Calculations on La3Al2N3 [I4/mmm] with r2SCAN yield a bulk elastic modulus of 111 GPa.
With r2SCAN, we obtain for ordered MgTe0.2Se0.8 [I4/mmm] a bulk elastic modulus of 61 GPa.
Calculations on Hg4SeS3 [Pmn21] with r2SCAN+rVV10 yield a bulk elastic modulus of 56 GPa.
Calculations on TiTa2Fe2CoAs3 [Imm2] with r2SCAN yield a bulk elastic modulus of 199 GPa.
With r2SCAN, we obtain for monoclinic RhBi2 a bulk elastic modulus of 92 GPa.
With r2SCAN, we obtain for niobium carbide [P6_3/mmc] a bulk elastic modulus of 312 GPa. As measured, NbC (Fm-3m) has a bulk modulus of 307 GPa (initial value from lattice parameter compression, shock-based marker pressure scale, high-pressure X-ray diffraction).
With r2SCAN, we obtain for LuHf2Ta4N8 [P2/m] a bulk elastic modulus of 264 GPa.
Calculations on ruthenium diboride [P6_3/mmc] with r2SCAN yield a bulk elastic modulus of 307 GPa. As measured, RuB2 (Pmmn) has a bulk modulus of 281 GPa (X-ray diffraction under pressure).
With r2SCAN+rVV10, we obtain for silver bismuth sulfide [R-3m] a bulk elastic modulus of 73 GPa.
Calculations on Lu2CuAl3 [R-3m] with r2SCAN yield a bulk elastic modulus of 94 GPa.
With r2SCAN, we obtain for Lu17Al15O48 [P-1] a bulk elastic modulus of 215 GPa.
Calculations on LaPt2B [P6_222] with r2SCAN yield a bulk elastic modulus of 136 GPa.